Computed values

r²SCAN+U gives rutile CrO2 in P42/mnm a second-order elastic constant C11 of 306 GPa, a second-order elastic constant C12 of 226 GPa, a second-order elastic constant C13 of 165 GPa, a second-order elastic constant C33 of 489 GPa, a second-order elastic constant C44 of 137 GPa and a second-order elastic constant C66 of 236 GPa.

r²SCAN+rVV10 gives TlMnNpSe3 in P21/m, No. 11 an effective mass of holes in the b direction of 0.95 m_0, an effective mass of holes at an angle of 4° to [10−1] of 17 m_0 and an effective mass of holes at an angle of 8° to [101] of 29 m_0.

r²SCAN+rVV10 predicts that SrAg2PbCl6 in R-3, No. 148 has a principal component of the electric field gradient at the silver site of 1.11 ×10²¹ V/m², an asymmetry parameter η of the Ag EFG tensor of 0.01, a principal component of the electric field gradient at the strontium site of 0.99 ×10²¹ V/m², an asymmetry parameter η of the Sr EFG tensor of 0.00, a Sr NQCC (absolute value) of 7.30 MHz and a highest Sr NQR frequency of 1.22 MHz.

r²SCAN+rVV10 predicts that BaTe in P63/mmc, No. 194 has an atomic volume of 44 Å³/atom. As measured, BaTe (Fm-3m) has a volume of 42.62 Å³/atom (diffraction).

r²SCAN+U shifted to the HSE06 gap predicts that Ti4Ge(PO4)6 in R3, No. 146 has a threshold energy for direct absorption of 1 per micrometer of 4.34 eV, a calculated offset of the absorption onset above the band gap of 0.06 eV, a threshold energy for direct absorption of 10 per micrometer of 4.52 eV, an optical absorption coefficient for vertical transitions at a wavelength of 589 nm of 0.00 per μm and a maximum theoretical PV efficiency for a 0.5-micrometer-thick absorber (direct absorption only) of 0.0 %.

r2SCAN predicts that LuZn2 in Imma has a reflectance at a wavelength of 450 nm of 43 %, a reflectance at a wavelength of 550 nm of 57 %, a reflectance at a wavelength of 633 nm of 63 % and a reflectance at a wavelength of 650 nm of 66 %.

r2SCAN gives SrZnGa in C2/m, No. 12 a Zn 3d orbital occupancy per atom of 10, a band center ε_3d − E_F of occupied Zn states of -7.23 eV, a Ga 4s orbital occupancy per atom of 1.5, a band center ε_4s − E_F of occupied Ga states of -6.02 eV, a Ga 4p orbital occupancy per atom of 3.1 and a band center ε_4p − E_F of occupied Ga states of -1.87 eV.

r2SCAN gives La3Sn in Pm-3m, No. 221 a second-order elastic constant C11 of 64.5 GPa, a second-order elastic constant C12 of 29.2 GPa and a second-order elastic constant C44 of 31.1 GPa.

r2SCAN predicts that LiAc4AuO8 in Cmmm, No. 65 has an O 2p orbital occupancy per atom of 4.8 and an occupied O 2p band centre relative to the VBM of -1.45 eV.

r2SCAN gives V6RhCu in Pm-3, No. 200 a bare conduction-electron plasma energy E_p of 2.98 eV, a lowest plasmon excitation energy of 10.98 eV, a quasi-static Q_LSPR (−ε_1/ε_2) at 633 nm of 0.29, a solar energy absorption of an opaque layer of 32 %, a visible light transmittance of a 10 nm film of 13 % and an absorptive part ε_2 of the interband dielectric function averaged from 800 to 2500 nm of 71.

r2SCAN gives Fe6CoRu in R-3m, No. 166 a resistivity–mean free path product along the worst axis of 19.1 ×10⁻¹⁶ Ω m² and a transport spin polarization of -46 %.

r²SCAN+rVV10 predicts that FeNbTe2 in P21/c, No. 14 has a shear modulus of 16.1 GPa, a Young's modulus of 41.9 GPa, a Poisson's ratio (μ) of 0.31, a mass per unit volume of 7.05 g/cm^3, a B of 31.4 GPa and an elastic anisotropy (universal index) of 26.